Compound  Symmetry  Functional  Remark  Result  measured
Ga2SiTe  #122  DFT (r2SCAN)  -  lattice thermal conductivity along the a axis at 300 K from the Boltzmann transport equation with r2SCAN 12.30 W/(m·K); b-axis lattice thermal conductivity at 300 K from the Boltzmann transport equation with r2SCAN 12.30 W/(m·K); κL along c at 300 K (r2SCAN-BTE) 10.91 W/(m·K); κ-weighted median phonon MFP (r2SCAN, BTE, 300 K) 155.9 nm; Tr(κL)/3 of the isotopically pure material at 300 K (BTE, r2SCAN functional) 12.23 W/(m·K); 4ph scattering rate Γ_4ph normalised by the total rate for heat-carrying modes at 300 K (BTE with r2SCAN force constants) 9.3 %  -
BeCdSn2P4  #82  DFT (r2SCAN)  -  lattice thermal conductivity along the a axis at 300 K from the Boltzmann transport equation with r2SCAN 18.53 W/(m·K); b-axis lattice thermal conductivity at 300 K from the Boltzmann transport equation with r2SCAN 18.53 W/(m·K); κL along c at 300 K (r2SCAN-BTE) 17.21 W/(m·K); κ-weighted median phonon MFP (r2SCAN, BTE, 300 K) 390.9 nm; Tr(κL)/3 of the isotopically pure material at 300 K (BTE, r2SCAN functional) 19.44 W/(m·K); 4ph scattering rate Γ_4ph normalised by the total rate for heat-carrying modes at 300 K (BTE with r2SCAN force constants) 7.7 %  -
La2AlTe  #63  DFT (r2SCAN)  without scattering by electrons or spins; metallic, and in good metals electrons carry most of the heat; the lattice part leaves out scattering by electrons, so may be too high  lattice thermal conductivity along the a axis at 300 K from the Boltzmann transport equation with r2SCAN 10.10 W/(m·K); b-axis lattice thermal conductivity at 300 K from the Boltzmann transport equation with r2SCAN 2.89 W/(m·K); κL along c at 300 K (r2SCAN-BTE) 9.45 W/(m·K); Tr(κL)/3 of the isotopically pure material at 300 K (BTE, r2SCAN functional) 7.57 W/(m·K); max. principal κL (300 K, BTE, r2SCAN) 10.10 W/(m·K)  -
Mg8ZnN6  #193  DFT (r2SCAN)  -  lattice thermal conductivity along the a axis at 300 K from the Boltzmann transport equation with r2SCAN 5.95 W/(m·K); b-axis lattice thermal conductivity at 300 K from the Boltzmann transport equation with r2SCAN 5.95 W/(m·K); κL along c at 300 K (r2SCAN-BTE) 8.43 W/(m·K); κ-weighted median phonon MFP (r2SCAN, BTE, 300 K) 42.7 nm; Tr(κL)/3 of the isotopically pure material at 300 K (BTE, r2SCAN functional) 6.94 W/(m·K); 4ph scattering rate Γ_4ph normalised by the total rate for heat-carrying modes at 300 K (BTE with r2SCAN force constants) 3.7 %  -
calcium metagermanate perovskite  #62  DFT (r2SCAN)  -  lattice thermal conductivity along the a axis at 300 K from the Boltzmann transport equation with r2SCAN 8.86 W/(m·K); b-axis lattice thermal conductivity at 300 K from the Boltzmann transport equation with r2SCAN 9.27 W/(m·K); κL along c at 300 K (r2SCAN-BTE) 8.38 W/(m·K); κ-weighted median phonon MFP (r2SCAN, BTE, 300 K) 31.8 nm; Tr(κL)/3 of the isotopically pure material at 300 K (BTE, r2SCAN functional) 8.94 W/(m·K); 4ph scattering rate Γ_4ph normalised by the total rate for heat-carrying modes at 300 K (BTE with r2SCAN force constants) 6.5 %  -
Cu2InGaTe4  #82  r2SCAN+rVV10  -  lattice thermal conductivity along the a axis at 300 K from the Boltzmann transport equation with r2SCAN 8.69 W/(m·K); b-axis lattice thermal conductivity at 300 K from the Boltzmann transport equation with r2SCAN 8.69 W/(m·K); κL along c at 300 K (r2SCAN-BTE) 8.10 W/(m·K); κ-weighted median phonon MFP (r2SCAN, BTE, 300 K) 153.5 nm; Tr(κL)/3 of the isotopically pure material at 300 K (BTE, r2SCAN functional) 8.62 W/(m·K); 4ph scattering rate Γ_4ph normalised by the total rate for heat-carrying modes at 300 K (BTE with r2SCAN force constants) 16.3 %  -
fluorite calcium fluoride  -  DFT (r2SCAN)  -  lattice thermal conductivity along the a axis at 300 K from the Boltzmann transport equation with r2SCAN 10.93 W/(m·K); b-axis lattice thermal conductivity at 300 K from the Boltzmann transport equation with r2SCAN 10.93 W/(m·K); κL along c at 300 K (r2SCAN-BTE) 10.93 W/(m·K); κ-weighted median phonon MFP (r2SCAN, BTE, 300 K) 9.0 nm; Tr(κL)/3 of the isotopically pure material at 300 K (BTE, r2SCAN functional) 11.00 W/(m·K); 4ph scattering rate Γ_4ph normalised by the total rate for heat-carrying modes at 300 K (BTE with r2SCAN force constants) 12.0 %  thermal conductivity 9.7 W/(m K) (295 K, two-strip method), thermal conductivity 9.71 W/(m K) (cubic, single crystal, 309 K)
gamma-indium(III) selenide  #169  r2SCAN+rVV10  -  lattice thermal conductivity along the a axis at 300 K from the Boltzmann transport equation with r2SCAN 1.28 W/(m·K); b-axis lattice thermal conductivity at 300 K from the Boltzmann transport equation with r2SCAN 1.28 W/(m·K); κL along c at 300 K (r2SCAN-BTE) 1.26 W/(m·K); κ-weighted median phonon MFP (r2SCAN, BTE, 300 K) 65.7 nm; Tr(κL)/3 of the isotopically pure material at 300 K (BTE, r2SCAN functional) 1.29 W/(m·K); 4ph scattering rate Γ_4ph normalised by the total rate for heat-carrying modes at 300 K (BTE with r2SCAN force constants) 8.6 %  In2Se3 (α): thermal conductivity 1.05 W/(m K) (300 K); In2Se3 (β, R-3m): thermal conductivity 60 W/(m K) (in the basal plane, 35 nm thick layer, micro-Raman with FEA)
CaSc4Si3O13  #173  DFT (r2SCAN)  -  lattice thermal conductivity along the a axis at 300 K from the Boltzmann transport equation with r2SCAN 3.11 W/(m·K); b-axis lattice thermal conductivity at 300 K from the Boltzmann transport equation with r2SCAN 3.11 W/(m·K); κL along c at 300 K (r2SCAN-BTE) 5.02 W/(m·K); κ-weighted median phonon MFP (r2SCAN, BTE, 300 K) 28.8 nm; Tr(κL)/3 of the isotopically pure material at 300 K (BTE, r2SCAN functional) 3.77 W/(m·K); 4ph scattering rate Γ_4ph normalised by the total rate for heat-carrying modes at 300 K (BTE with r2SCAN force constants) 7.1 %  -
ordered CdSe0.8S0.2  #156  DFT (r2SCAN)  -  lattice thermal conductivity along the a axis at 300 K from the Boltzmann transport equation with r2SCAN 5.88 W/(m·K); b-axis lattice thermal conductivity at 300 K from the Boltzmann transport equation with r2SCAN 5.88 W/(m·K); κL along c at 300 K (r2SCAN-BTE) 4.86 W/(m·K); κ-weighted median phonon MFP (r2SCAN, BTE, 300 K) 150.4 nm; Tr(κL)/3 of the isotopically pure material at 300 K (BTE, r2SCAN functional) 5.67 W/(m·K); 4ph scattering rate Γ_4ph normalised by the total rate for heat-carrying modes at 300 K (BTE with r2SCAN force constants) 38.0 %  -
U2V2O11  P21/c  DFT (r2SCAN)  -  lattice thermal conductivity along the a axis at 300 K from the Boltzmann transport equation with r2SCAN 0.96 W/(m·K); b-axis lattice thermal conductivity at 300 K from the Boltzmann transport equation with r2SCAN 1.56 W/(m·K); κL along c at 300 K (r2SCAN-BTE) 1.67 W/(m·K); κ-weighted median phonon MFP (r2SCAN, BTE, 300 K) 7.2 nm; Tr(κL)/3 of the isotopically pure material at 300 K (BTE, r2SCAN functional) 1.36 W/(m·K); 4ph scattering rate Γ_4ph normalised by the total rate for heat-carrying modes at 300 K (BTE with r2SCAN force constants) 35.7 %  -
As2O5  P212121  r2SCAN+rVV10  -  lattice thermal conductivity along the a axis at 300 K from the Boltzmann transport equation with r2SCAN 9.44 W/(m·K); b-axis lattice thermal conductivity at 300 K from the Boltzmann transport equation with r2SCAN 2.43 W/(m·K); κL along c at 300 K (r2SCAN-BTE) 3.32 W/(m·K); κ-weighted median phonon MFP (r2SCAN, BTE, 300 K) 21.2 nm; Tr(κL)/3 of the isotopically pure material at 300 K (BTE, r2SCAN functional) 5.09 W/(m·K); 4ph scattering rate Γ_4ph normalised by the total rate for heat-carrying modes at 300 K (BTE with r2SCAN force constants) 15.2 %  -
LiRhGeO4  #74  DFT (r2SCAN)  -  lattice thermal conductivity along the a axis at 300 K from the Boltzmann transport equation with r2SCAN 29.29 W/(m·K); b-axis lattice thermal conductivity at 300 K from the Boltzmann transport equation with r2SCAN 28.08 W/(m·K); κL along c at 300 K (r2SCAN-BTE) 29.63 W/(m·K); κ-weighted median phonon MFP (r2SCAN, BTE, 300 K) 139.7 nm; Tr(κL)/3 of the isotopically pure material at 300 K (BTE, r2SCAN functional) 29.58 W/(m·K); 4ph scattering rate Γ_4ph normalised by the total rate for heat-carrying modes at 300 K (BTE with r2SCAN force constants) 2.9 %  -
AgCuAl2S4  #121  DFT (r2SCAN)  -  lattice thermal conductivity along the a axis at 300 K from the Boltzmann transport equation with r2SCAN 4.06 W/(m·K); b-axis lattice thermal conductivity at 300 K from the Boltzmann transport equation with r2SCAN 4.06 W/(m·K); κL along c at 300 K (r2SCAN-BTE) 1.84 W/(m·K); κ-weighted median phonon MFP (r2SCAN, BTE, 300 K) 16.4 nm; Tr(κL)/3 of the isotopically pure material at 300 K (BTE, r2SCAN functional) 3.33 W/(m·K); 4ph scattering rate Γ_4ph normalised by the total rate for heat-carrying modes at 300 K (BTE with r2SCAN force constants) 20.3 %  -
manganese aluminate spinel  -  r2SCAN+rVV10  without scattering by spins  lattice thermal conductivity along the a axis at 300 K from the Boltzmann transport equation with r2SCAN 17.75 W/(m·K); b-axis lattice thermal conductivity at 300 K from the Boltzmann transport equation with r2SCAN 17.75 W/(m·K); κL along c at 300 K (r2SCAN-BTE) 17.75 W/(m·K); Tr(κL)/3 of the isotopically pure material at 300 K (BTE, r2SCAN functional) 17.76 W/(m·K); max. principal κL (300 K, BTE, r2SCAN) 17.75 W/(m·K)  -
Ba2ZnN2  #139  DFT (r2SCAN)  -  lattice thermal conductivity along the a axis at 300 K from the Boltzmann transport equation with r2SCAN 2.63 W/(m·K); b-axis lattice thermal conductivity at 300 K from the Boltzmann transport equation with r2SCAN 2.63 W/(m·K); κL along c at 300 K (r2SCAN-BTE) 3.25 W/(m·K); κ-weighted median phonon MFP (r2SCAN, BTE, 300 K) 7.9 nm; Tr(κL)/3 of the isotopically pure material at 300 K (BTE, r2SCAN functional) 2.85 W/(m·K); 4ph scattering rate Γ_4ph normalised by the total rate for heat-carrying modes at 300 K (BTE with r2SCAN force constants) 15.0 %  -
Zn2InGaO5  #194  DFT (r2SCAN)  -  lattice thermal conductivity along the a axis at 300 K from the Boltzmann transport equation with r2SCAN 27.32 W/(m·K); b-axis lattice thermal conductivity at 300 K from the Boltzmann transport equation with r2SCAN 27.32 W/(m·K); κL along c at 300 K (r2SCAN-BTE) 15.11 W/(m·K); κ-weighted median phonon MFP (r2SCAN, BTE, 300 K) 115.9 nm; Tr(κL)/3 of the isotopically pure material at 300 K (BTE, r2SCAN functional) 24.09 W/(m·K); 4ph scattering rate Γ_4ph normalised by the total rate for heat-carrying modes at 300 K (BTE with r2SCAN force constants) 7.0 %  -
ordered Mg0.8Zn0.2O  #12  DFT (r2SCAN)  -  lattice thermal conductivity along the a axis at 300 K from the Boltzmann transport equation with r2SCAN 15.73 W/(m·K); b-axis lattice thermal conductivity at 300 K from the Boltzmann transport equation with r2SCAN 21.17 W/(m·K); κL along c at 300 K (r2SCAN-BTE) 14.03 W/(m·K); κ-weighted median phonon MFP (r2SCAN, BTE, 300 K) 52.4 nm; Tr(κL)/3 of the isotopically pure material at 300 K (BTE, r2SCAN functional) 16.89 W/(m·K); 4ph share of heat-carrying phonon scattering at T = 300 K in r2SCAN 8.2 %  -
GeTe2  I-42d  r2SCAN+rVV10  -  lattice thermal conductivity along the a axis at 300 K from the Boltzmann transport equation with r2SCAN 1.04 W/(m·K); b-axis lattice thermal conductivity at 300 K from the Boltzmann transport equation with r2SCAN 1.04 W/(m·K); κL along c at 300 K (r2SCAN-BTE) 1.77 W/(m·K); κ-weighted median phonon MFP (r2SCAN, BTE, 300 K) 15.0 nm; Tr(κL)/3 of the isotopically pure material at 300 K (BTE, r2SCAN functional) 1.31 W/(m·K); 4ph scattering rate Γ_4ph normalised by the total rate for heat-carrying modes at 300 K (BTE with r2SCAN force constants) 13.6 %  -
10H-SiC  P3m1  DFT (r2SCAN)  -  lattice thermal conductivity along the a axis at 300 K from the Boltzmann transport equation with r2SCAN 386.00 W/(m·K); b-axis lattice thermal conductivity at 300 K from the Boltzmann transport equation with r2SCAN 386.00 W/(m·K); κL along c at 300 K (r2SCAN-BTE) 264.60 W/(m·K); κ-weighted median phonon MFP (r2SCAN, BTE, 300 K) 638.3 nm; Tr(κL)/3 of the isotopically pure material at 300 K (BTE, r2SCAN functional) 388.89 W/(m·K); 4ph scattering rate Γ_4ph normalised by the total rate for heat-carrying modes at 300 K (BTE with r2SCAN force constants) 1.1 %  SiC (4H, P63mc): thermal conductivity 345 W/(m K) (single crystal, along c, 300 K, semi-insulating); SiC (6H, P63mc): thermal conductivity 4.9 W/(cm K), or 490 W/(m K) (single crystal, in the basal plane, 300 K, n-type, N impurity 1e17 per cm3, longitudinal heat flow)
CaZnTeS  #160  DFT (r2SCAN)  -  lattice thermal conductivity along the a axis at 300 K from the Boltzmann transport equation with r2SCAN 5.00 W/(m·K); b-axis lattice thermal conductivity at 300 K from the Boltzmann transport equation with r2SCAN 5.00 W/(m·K); κL along c at 300 K (r2SCAN-BTE) 1.87 W/(m·K); κ-weighted median phonon MFP (r2SCAN, BTE, 300 K) 22.1 nm; Tr(κL)/3 of the isotopically pure material at 300 K (BTE, r2SCAN functional) 4.01 W/(m·K); 4ph scattering rate Γ_4ph normalised by the total rate for heat-carrying modes at 300 K (BTE with r2SCAN force constants) 13.6 %  -
ordered Sc0.25Al0.75N  #8  DFT (r2SCAN)  -  lattice thermal conductivity along the a axis at 300 K from the Boltzmann transport equation with r2SCAN 77.32 W/(m·K); b-axis lattice thermal conductivity at 300 K from the Boltzmann transport equation with r2SCAN 108.72 W/(m·K); κL along c at 300 K (r2SCAN-BTE) 74.76 W/(m·K); κ-weighted median phonon MFP (r2SCAN, BTE, 300 K) 133.1 nm; Tr(κL)/3 of the isotopically pure material at 300 K (BTE, r2SCAN functional) 86.33 W/(m·K); 4ph scattering rate Γ_4ph normalised by the total rate for heat-carrying modes at 300 K (BTE with r2SCAN force constants) 2.0 %  -
LaGeH  #63  DFT (r2SCAN)  without scattering by electrons; metallic, and in good metals electrons carry most of the heat; the lattice part leaves out scattering by electrons, so may be too high  lattice thermal conductivity along the a axis at 300 K from the Boltzmann transport equation with r2SCAN 11.83 W/(m·K); b-axis lattice thermal conductivity at 300 K from the Boltzmann transport equation with r2SCAN 6.97 W/(m·K); κL along c at 300 K (r2SCAN-BTE) 15.85 W/(m·K); Tr(κL)/3 of the isotopically pure material at 300 K (BTE, r2SCAN functional) 12.29 W/(m·K); max. principal κL (300 K, BTE, r2SCAN) 15.85 W/(m·K)  -
wollastonite (calcium metasilicate)  #2  DFT (r2SCAN)  -  lattice thermal conductivity along the a axis at 300 K from the Boltzmann transport equation with r2SCAN 4.46 W/(m·K); b-axis lattice thermal conductivity at 300 K from the Boltzmann transport equation with r2SCAN 5.73 W/(m·K); κL along c at 300 K (r2SCAN-BTE) 3.65 W/(m·K); κ-weighted median phonon MFP (r2SCAN, BTE, 300 K) 38.5 nm; Tr(κL)/3 of the isotopically pure material at 300 K (BTE, r2SCAN functional) 4.64 W/(m·K); 4ph scattering rate Γ_4ph normalised by the total rate for heat-carrying modes at 300 K (BTE with r2SCAN force constants) 9.3 %  thermal conductivity 2.5 W/(m K) (wollastonite), thermal conductivity 4.04 W/(m K) (wollastonite, 298 K)